DFT results

According to LDA, NiI$_2$ [R$\bar{3}$m] (under 3 GPa) has a density of states within about 0.2 eV of the Fermi level of 0.910 states/eV per atom, a mean Fermi velocity of 3.050 10⁵ m/s, a spin polarisation near the Fermi level of 6.44 % and a largest spin moment on one atom of 0.850 μB. In experiments on NiI2 (R-3m) at ambient pressure, the ordered moment is 1.6 μB (for Ni, at 4.2 K).
According to AM05, BaAl$_4$ [I4/mmm] (remark: without LO-TO splitting) has a highest zone-center phonon frequency of 351 cm-1.
At the rev-vdW-DF2 level, Cu$_2$AuIn$_2$ [P3m1] shows a density of states within about 0.2 eV of the Fermi level of 0.254 states/eV per atom.
According to PBEsol, TaSi$_3$CGe$_3$ [Cm] has a formation energy of 0.37 eV/atom.
At the PBEsol level, La$_2$MnSnO$_6$ [C2/m] shows a formation energy of -2.56 eV/atom.
At the r²SCAN level, K$_3$TaO$_8$ [I$\bar{4}$2m] (+0.75% (001) biaxial strain) shows a lowest optical phonon at the zone centre (negative if imaginary) of 42.91 cm⁻¹, a mean electronic relative permittivity of 2.592, a long-wavelength refractive index (mean over directions) of 1.610 and a birefringence (extraordinary less ordinary index) of 0.019.
According to MACE-MPA-0 (machine-learned potential), CsLuTi2O6 [P4/mmm] has a volume of 12.3 Å³/atom.
At the SevenNet-0 (machine-learned potential) level, TiVWN$_3$ [P3m1] (remark: without LO-TO splitting) shows a highest zone-center phonon frequency of 671 cm-1.